## TiNbCN (11-20) surface (space group R3m, no. 160), thickness t = 4.6 Å
GGA-PBEsol results
mean density of states in a window of roughly ±0.2 eV centred on EF: 0.468 states/eV per atom

## InGa6Sb7 (space group Imm2), Se substituting for Sb (site 2 of 4), 7.14% Se
GGA-PBEsol results
length of lattice vector a: 4.374 Å
b lattice parameter: 30.50 Å
cell length c: 6.158 Å
average distance from the impurity site to the 4 nearest atoms: 2.610 Å
per-atom volume change ΔV/V0: -0.110 %

## ordered Hf0.5Zr0.5O2 (100) surface (space group Cmmm, no. 65), thickness t = 13.7 Å
HSE06@PBE results
computed VBM–CBM gap: 5.63 eV

## Mn2AlB2 MAB phase (space group Cmmm, no. 65)
GGA-PBEsol results
mean density of states in a window of roughly ±0.2 eV centred on EF: 0.549 states/eV per atom
spin polarization near EF: 16.63 %
max. atomic spin moment ms: 0.332 Bohr magnetons
experiment: ordered moment 0.71 μB (for Mn, at 1.6 K, by neutron diffraction)